According to DFT-r2SCAN, monoclinic Al4Cu2WNb [C2] has a density of 7.291 g/cm³, a mean distance to the nearest neighbour of 2.574 Å, a lattice constant a of 5.198 Å, a lattice constant b of 15.61 Å, a lattice constant c of 8.620 Å and a β of the conventional cell of 90.00 °.

According to DFT-r2SCAN, monoclinic Ni2FeSe4 [C2/m] (spins up-up-down) has a net moment of 0.0 μB/atom.

At the DFT-PBEsol level, tetragonal Co6MnTi [P4/mmm] (+1.5% biaxial strain in the (001) plane, other dimensions held) (remark: doubtful) shows a mean distance to the nearest neighbour of 2.437 Å, a shortest distance from Co to its first shell of neighbours of 2.420 Å and a longest distance from Co to its first shell of neighbours of 2.539 Å.

At the MACE-MPA-0 (machine-learned potential) level, TaPt [Pm-3m] (on the lattice of TaCo) shows an elastic constant C11 of 288.9 GPa, an elastic constant C12 of 570.4 GPa and an elastic constant C44 of 183.2 GPa.

According to rev-vdW-DF2, alpha-PbO2-type germanium dioxide has a calculated band gap of 2.0 eV. As measured, GeO2 (rutile, P42/mnm) has a band gap of 4.6 eV (single crystal, spectroscopic ellipsometry).

At the DFT-r2SCAN level, YPtPO [P4/nmm] shows a reflectance at 589 nm of 14.96 %, a refractive index at 589 nm of 2.255, an extinction coefficient at 589 nm of 0.111, a refractive index at 193 nm of 2.167 and an extinction coefficient at 193 nm of 1.099.

At the HSEsol level, PuGe3 [Pm-3m] (remark: not the ground state) shows a calculated band gap of 0.0 eV.

According to WC, cubic BiInRb2Cl6 [Fm-3m] has a calculated band gap of 0.8 eV.

At the DD-RSH-CAM level, wurtz-stannite GaCd2AgS4 (-4.5% biaxial strain in the (001) plane, other dimensions held) shows a calculated band gap of 2.7 eV. In the lab, unstrained GaCd2AgS4 (Pmn21) shows a band gap of 2.15 eV (300 K).

According to DFT-HSE06, orthorhombic Al2In2NAs3 [Amm2] (+4.5% shear strain between [100] and [001]) (remark: doubtful: the average over energy may be far from the value at the Fermi level itself, and can even change the other way) has a density of states within about 0.2 eV of the Fermi level of 0.060 states/eV per atom.

At the DFT-r2SCAN level, Pd9CuSn2 [P4/mmm] (-2% uniaxial strain along [110]) shows a volume of 15 Å³/atom.

At the PET-MAD-S 1.6 (machine-learned potential) level, orthorhombic GaV3C [Cmcm] shows an energy of formation of -0.5 eV/atom.

According to DFT-r2SCAN, trigonal Be5Hg3S7Se [P3m1] (+2.4% biaxial strain in the (10-10) plane) has a volume of 19 Å³/atom.

According to OFR2, MoAl [Pmma] has a volume of 15 Å³/atom.

At the WC level, LiInGeS4 [I-4] shows an energy of formation of -0.7 eV/atom.

At the DFT-PBEsol level, trigonal MnPb2O3 [P-3m1] shows a net moment of 0.6 μB/atom.

According to SevenNet-l3i5 (machine-learned potential), orthorhombic Ir7Nb5 [Pmm2] (at 12 GPa) has a volume of 15 Å³/atom.

According to DFT-r2SCAN, monoclinic Ta2SrP2O11 [Cm] has a volume of 14 Å³/atom.

At the DFT (LDA) level, monoclinic Cu3AsS4 [Pc] (remark: doubtful: it includes the strain energy of another functional's geometry) shows an energy of formation of -0.2 eV/atom. When Cu3AsS4 (phase not stated) is measured, the formation enthalpy is -172.2 kJ/mol, or -0.2231 eV/atom (298 K, EMF).

According to DFT-r2SCAN, ScF3 [P63/mmc] (on the lattice of YF3) has a hole mass (harmonic mean over directions) of 2.635 m_e.

At the optB88-vdW level, tetragonal AgPd5Se [P4/mmm] shows a density of states within about 0.2 eV of the Fermi level of 0.478 states/eV per atom.

According to PET-MAD-S 1.6+D3(BJ) (machine-learned potential), CsTlCu2I4 [I222] (remark: without LO-TO splitting) has a top optical phonon of 264 cm-1.

At the DFT-r2SCAN level, monoclinic Pd4Co4W [Cm] shows a density of states within about 0.2 eV of the Fermi level of 0.629 states/eV per atom, a spin polarisation near the Fermi level of -56.11 % and a largest spin moment on one atom of 1.942 μB.

According to SOGGA, orthorhombic SnGaPt2 [Fdd2] has a density of states within about 0.4 eV of the Fermi level of 0.330 states/eV per atom.

According to DFT-r2SCAN, Rb3BiAs6Se12 [P-3] (on the lattice of K3BiAs6Se12) has a mean electron mass of 0.37 m_e.

At the SevenNet-l3i5 (machine-learned potential) level, trigonal lutetium oxyselenide [P-3m1] shows an energy of formation of -3.1 eV/atom.

According to DFT-HSE06, rhombohedral NiScO3 [R3c] has a density of states within about 0.2 eV of the Fermi level of 0.098 states/eV per atom, a spin polarisation near the Fermi level of 100 % and a largest spin moment on one atom of 1.173 μB.

At the PET-OMat-S (machine-learned potential) level, rhombohedral TiKTe2 [R3m] (on the lattice of KZrTe2) shows an elastic constant C44 of 13.76 GPa, a Poisson's ratio (Hill average) of 0.238, a longitudinal speed of sound in a polycrystal of 3.236 km/s, a transverse speed of sound in a polycrystal of 1.897 km/s and an elastic Debye temperature of 197.2 K.

According to PET-OMat-S (machine-learned potential), Ta2VWC3 [Cm] has a lowest optical phonon at the zone centre (negative if imaginary) of 132.7 cm⁻¹.

At the DFT-r2SCAN level, tetragonal NiRb3O2 [P4_2/mnm] (+0.75% uniaxial strain along [110]) shows a mean transverse strain of -0.238 %.

At the HISS+SOC level, hexagonal IrZrSi [P-62m] shows a density of states within about 0.2 eV of the Fermi level of 0.289 states/eV per atom.

According to optB88-vdW, monoclinic Al3AsSeS2 [Cm] has a density of states within about 0.2 eV of the Fermi level of 0.373 states/eV per atom.